{"compound": "Ag1 Bi3 Pt4 Sr2", "space_group": "P-4m2", "method": "DFT-LDA", "calculated band-gap energy [eV]": 0.00}
{"compound": "Be2 Mg3 Se2 Te3", "space_group": "R3m", "system": "(0001) plane strained biaxially by +1%", "method": "r2SCAN meta-GGA", "cell volume per atom [Å³/atom]": 26.8}
{"compound": "Nb2 S6 Sr1", "space_group": "P-31m", "method": "DFT (PBEsol)", "remark": "doubtful", "one-third of the trace of the high-frequency dielectric tensor": 12.15, "long-wavelength refractive index n∞ averaged over polarisation directions": 3.486}
{"compound": "β-MoGe2", "space_group": "I4/mmm", "system": "+1.6% uniaxial strain along [110]", "experiment": "unstrained MoGe2 (phase not stated): band gap = 0 eV (metallic, no gap)", "method": "HSE06 hybrid DFT", "calculated band-gap energy [eV]": 0.00}
{"compound": "Al2 Ga1 Ge1 La2", "space_group": "P-6m2", "method": "TM", "calculated band-gap energy [eV]": 0.00}
{"compound": "ZrTiSe2S2", "space_group": "P2/m", "system": "+0.75% biaxial strain in the (100) plane", "method": "rev-vdW-DF2", "cell volume per atom [Å³/atom]": 22.3}
{"compound": "MoTa2Nb4", "space_group": "C2/m", "method": "DFT (PBEsol)", "electronic DOS in a window of about ±0.2 eV centered on the Fermi energy [states/eV per atom]": 1.136}
{"compound": "Hf4 S1 Se9 Zr1", "space_group": "Cm", "method": "r²SCAN+D3(BJ)", "cell volume per atom [Å³/atom]": 24.9}
{"compound": "Cd2 Mg6 S5 Te3", "space_group": "P3m1", "system": "(0001) plane strained biaxially by +0.5%", "method": "r²SCAN+rVV10", "CBM effective mass [m₀]": 0.28}
{"compound": "Ga2 Te3", "space_group": "Fmm2", "experiment": "Ga2 Te3 (α, F-43m): formation enthalpy = -239 kJ/mol", "method": "rev-vdW-DF2", "formation enthalpy [eV atom⁻¹]": -0.15}
{"compound": "Ag2 S3 Ti1", "space_group": "Cc", "method": "r2SCAN meta-GGA", "D_calc [g/cm^3]": 4.399, "average nearest-neighbour interatomic distance [Å]": 2.343, "a-axis lattice constant [Å]": 6.760, "unit cell dimension b [Å]": 12.20, "unit-cell edge length c [Å]": 6.898, "∠(a, c) of the conventional cell [°]": 107.3}
{"compound": "Ga3 Pt1 Ru2", "space_group": "P4/mmm", "method": "MS-PBEl", "electronic DOS in a window of about ±0.2 eV centered on the Fermi energy [states/eV per atom]": 0.418}
{"compound": "Ba5 In8 La2 Sr1", "space_group": "I4/mmm", "method": "HSE06 hybrid DFT", "electronic DOS in a window of about ±0.4 eV centered on the Fermi energy [states/eV per atom]": 0.537}
{"compound": "Al1 Ga1 In2 S4", "space_group": "P1", "method": "PET-OMAD-S (machine-learned potential)", "remark": "without LO-TO splitting", "highest phonon wavenumber at q = 0 (without LO–TO splitting) [cm^-1]": 456}
{"compound": "Heusler AuAgZn2", "experiment": "volume = 15.60 Å³/atom (diffraction)", "method": "PBEsol+SOC", "cell volume per atom [Å³/atom]": 15.2}
{"compound": "stannite Cu2HgSnSe4", "space_group": "I-42m", "system": "(001) plane strained biaxially by -1%", "experiment": "unstrained Cu2HgSnSe4 (I-42m): volume = 24.25 Å³/atom (diffraction)", "method": "AM05", "cell volume per atom [Å³/atom]": 24.9}